Calculated properties

Calculations on orthorhombic HfZr<sub>2</sub>TiO<sub>8</sub> [C222, #21] (biaxially strained by -3% in the (001) plane) with PET-OMat-S (machine-learned potential) yield a volume of 13.4 Å³/atom.

Calculations on Li2BiH5 [I4/m] with LDA (remark: doubtful: the cell's symmetry or starting geometry may have kept it from a lower structure) yield a volume of 13.4 Å³/atom.

Calculations on rhombohedral AlIn<sub>2</sub>GaO<sub>6</sub> [R3, #146] with LDA yield a volume of 10.6 Å³/atom.

With PBE+D3(BJ), we obtain for triclinic Zr<sub>2</sub>Br<sub>3</sub>Cl<sub>5</sub> [P1, #1] (biaxially strained by -1% in the (001) plane) a volume of 29.2 Å³/atom.

With LDA, we obtain for TlAlF4 [P4/mmm] a volume of 13.3 Å³/atom. In the lab, TlAlF4 (P4/mmm) shows a volume of 13.87 Å³/atom (diffraction).

With PBE, we obtain for ZnAl2Se4 [Fd-3m] a volume of 21.8 Å³/atom. Measurements on ZnAl2Se4 (I-4) find a volume of 23.58 Å³/atom (diffraction).

With PBE, we obtain for tetragonal InAlSb<sub>2</sub> [P-4m2, #115] (+0.5% [100] uniaxial strain) a volume of 32.9 Å³/atom.

Calculations on trigonal MgCdTe<sub>2</sub> [P3m1, #156] with optB88-vdW yield a volume of 35.3 Å³/atom.

Calculations on hexagonal PdCo<sub>2</sub> [P-6m2, #187] with PBE yield a volume of 12.6 Å³/atom.

With MACE-MPA-0 (machine-learned potential), we obtain for monoclinic Y<sub>2</sub>HfSiO<sub>7</sub> [Cm, #8] (-0.5% [001] uniaxial strain) a volume of 14.9 Å³/atom.

Calculations on orthorhombic TlCu<sub>2</sub>TaS<sub>4</sub> [Ama2, #40] (biaxially strained by +2.4% in the (001) plane) with PBEsol yield a volume of 23.5 Å³/atom. In experiments on unstrained TlCu2TaS4 (Ama2), the volume is 23.07 Å³/atom (diffraction).

Calculations on Ti [Im-3m] (at 2 GPa) with MEAM (force field) yield a volume of 17.1 Å³/atom. In experiments on Ti (Im-3m) at ambient pressure, the volume is 17.68 Å³/atom (298 K, diffraction).